Computed values

Task: estimate the r²SCAN+rVV10 result for BaPbOI2 [C2/m, monoclinic].
Answer: mean atomic volume 34.3 Å³/atom

Task: estimate the VASP (PBEsol) result for 4H-SiC, doped with 10^19 cm⁻³ Al, grown at 1525 °C with anion share 0.8.
Answer: log10 hole carrier concentration (cm-3) 18.25, log10 of the compensating charge density in e/cm³ 13.1 and supersaturation of the dopant -0.658 eV

Q: What does r²SCAN give for Y2Rh2In [P4/mbm]?
A: The E_form is -0.81 eV atom⁻¹.

Q: What does r²SCAN+rVV10 give for GaZrS [P4/nmm, tetragonal]?
A: The theoretical density is 6.02 g/cm^3, the energy of cohesion is 5.30 eV atom⁻¹ and the density of states at the Fermi level is 0.397 per eV per atom.

Task: estimate the r²SCAN+rVV10 result for LiYTe2 [P3m1, trigonal].
Answer: mean atomic volume 31.2 Å³/atom

Q: What does GW (G0W0 from r²SCAN) give for scheelite-type lithium scandium tetrafluoride?
A: The calculated energy band gap is 11.24 eV.

Q: What does r²SCAN give for Ag3NbS4 [Pmn21]?
A: The net magnetic moment μ is 0.00 μ_B/atom.

Q: What does r²SCAN give for CaScSi [Pnma, orthorhombic]?
A: The mean atomic volume is 24.0 Å³/atom.

Task: estimate the r²SCAN+rVV10 result for Li3(TeO3)(OH) [P21/m, monoclinic].
Answer: net magnetic moment μ 0.00 μ_B/atom

Q: What does HSE give for LaPt4In [F-43m, cubic]?
A: The calculated energy band gap is 0.00 eV.

Q: What does r²SCAN give for Na3VOS3 [R3m]?
A: The mean atomic volume is 19.9 Å³/atom.
As measured, Na3VOS3 (Cmc21) has a volume of 21.18 Å³/atom (diffraction).

Task: estimate the r²SCAN result for spinel zinc rhodium oxide.
Answer: mean atomic volume 11.1 Å³/atom
Experimentally, ZnRh2O4 (Fd-3m) has a volume of 11.12 Å³/atom (diffraction).